rhombohedral Zr₄Co₇Ge₃Si₃ (space group No. 160), neutral Co vacancy (6-fold site), 34-atom cell, from the pure elements
functional: DFT-HSE06
remark: doubtful: it includes the strain energy of another functional's geometry
energy of formation: 2.18 eV

N2S3Cl2 (space group P21)
functional: PET-MAD-S 1.6+D3(BJ) (machine-learned potential)
remark: doubtful: it relaxed to a cell whose proportions differ from the given one's by over 8%
volume: 21.3 Å3/atom

Ba2AgB2S6 (space group C2/m)
functional: DFT-r2SCAN
theoretical energy gap: 0.00 eV

monoclinic HfTaVSi₆ (space group No. 3), Ta-site Sc, 1 in 4
functional: DFT-r2SCAN
ΔE_sub: 0.68 eV

monoclinic Sr₈BiSb₂AsBr₄ (space group No. 6)
functional: DFT (LDA)
remark: doubtful: it includes the strain energy of another functional's geometry
excess enthalpy over a mechanical mixture of P21/m Sr₄SbAsBr₂ and P21/m Sr₄BiSbBr₂: 3.702 meV/atom

(001) monoclinic Ca₄IrPt surface (space group No. 15), 5.2 Å film
functional: DFT-r2SCAN
average nearest-neighbor distance: 2.781 Å
height difference between the highest and lowest nuclei in the film: 3.220 Å
smallest interatomic separation: 2.666 Å

(101̄1) rhombohedral NiAl₆ surface (space group No. 148), 13.8 Å film
functional: EAM (force field)
specific surface energy: 1.19 J/m²

(010) orthorhombic KTlCu₂Cl₄ surface (space group No. 23), 14.7 Å film
functional: DFT-r2SCAN
average nearest-neighbor distance: 2.380 Å
height difference between the highest and lowest nuclei in the film: 14.18 Å
smallest interatomic separation: 2.111 Å

monoclinic RuFeTe₄ (space group No. 10), neutral Te vacancy (4-fold site), 24-atom cell, from the pure elements
functional: DFT-r2SCAN
energy of formation: 3.30 eV

hexagonal ScAgSn (space group No. 186), Sn-site Sb, 1 in 12
functional: HISS
density of states within about 0.4 eV of the Fermi energy: 0.231 states/eV per atom

Y4Zn3Al (space group Pmmm), neutral Y vacancy (next to 2 Al and 6 Zn), 32-atom cell
functional: DFT (LDA)
density of states within about 0.4 eV of the Fermi energy: 0.840 states/eV per atom

Ba4GaTaO8 (space group Cmmm), Cl substituting for O (next to 1 Ga and 1 Ta), 1 in 24
functional: DFT-HSE06
theoretical width of the largest electronic gap close to EF: 4.561 eV
theoretical energy gap between occupied and unoccupied states: 0.000 eV

WSnS₂Se₂, 2D form
functional: rev-vdW-DF2
density of states within about 0.4 eV of the Fermi energy: 0.377 states/eV per atom

tetragonal FeCuO (space group No. 129)
functional: optB86b-vdW
remark: not the ground state
density of states within about 0.2 eV of the Fermi energy: 0.744 states/eV per atom
spin polarization around the Fermi energy: -56.18 %
maximum local spin moment: 3.174 μ_B

orthorhombic LiCN (space group No. 62)
functional: DFT-HSE06
volume: 17.9 Å3/atom
experiment: volume = 17.69 Å³/atom (diffraction)

tetragonal Ti₂PdCu₂ (space group No. 129), neutral Ti-on-Pd antisite defect, 40-atom cell
functional: r2SCAN+D3(BJ)
density of states within about 0.4 eV of the Fermi energy: 0.644 states/eV per atom

trigonal Hf₅TiC₃N₃ (space group No. 156), C-site O (site 1 of 3), 1 in 9
functional: DFT-r2SCAN
ΔE_sub: -3.65 eV

rhombohedral OsTlCl₆ (space group No. 166), neutral Cl-on-Os antisite defect, 32-atom cell, from the pure elements
functional: DFT (LDA)
remark: doubtful: it includes the strain energy of another functional's geometry
energy of formation: 4.81 eV

orthorhombic In₂Al₂P₃As (space group No. 35), neutral As vacancy, 32-atom cell, from the pure elements
functional: PET-OMat-S (machine-learned potential)
energy of formation: 2.54 eV

(100) tetragonal MgNiP surface (space group No. 129), 9.4 Å film
functional: r2SCAN+rVV10
density of states within about 0.2 eV of the Fermi energy: 0.589 states/eV per atom

Sr2Ni2SnSi3 (space group Cm)
functional: SOGGA11
remark: doubtful: it includes the strain energy of another functional's geometry
ΔEf: -0.45 eV atom⁻¹

Fe₂Ge, slab model of the (110) surface, about 11 Å thick
functional: DFT-r2SCAN
work function: 4.55 eV

orthorhombic CsRbAuP (space group No. 38), neutral Au vacancy, 32-atom cell, from the pure elements
functional: PET-OMat-S (machine-learned potential)
energy of formation: 1.63 eV

hexagonal ZnTe (space group No. 186), Te-site P, 1 in 18
functional: PET-OMAD-S+D3(BJ) (machine-learned potential)
ΔE_sub: 0.68 eV

MgRuAs (space group P-62m), (10-10) surface, 5.8 Å film
functional: HSE12
density of states within about 0.2 eV of the Fermi energy: 0.295 states/eV per atom

BaPtPdAl2 (space group Cmme)
functional: DFT-r2SCAN
volume: 21.1 Å3/atom

tetragonal Mg₂AuAg (space group No. 123)
functional: BLYP
density of states within about 0.4 eV of the Fermi energy: 0.280 states/eV per atom

orthorhombic RbMnO₄ (space group No. 62), Mn-site Re, 1 in 4
functional: DSH
theoretical width of the largest electronic gap close to EF: 6.288 eV
theoretical energy gap between occupied and unoccupied states: 6.288 eV

Sc2Ag6As4O15N (space group Cm)
functional: DFT-PBEsol
remark: doubtful: the moment doesn't fit the electron count, so bands are partly filled on this k-mesh
maximum local spin moment: 0.225 μ_B

(100) tetragonal TiWCu surface (space group No. 129), 4.7 Å film
functional: EAM (force field)
specific surface energy: 2.10 J/m²

tetragonal WPt₈ (space group No. 139)
functional: EAM (force field)
K0: 247 GPa

MgPd3P (space group P21/m), (010) surface, 7.8 Å film
functional: SOGGA
remark: doubtful: it includes the strain energy of another functional's geometry
specific surface energy: 1.33 J/m²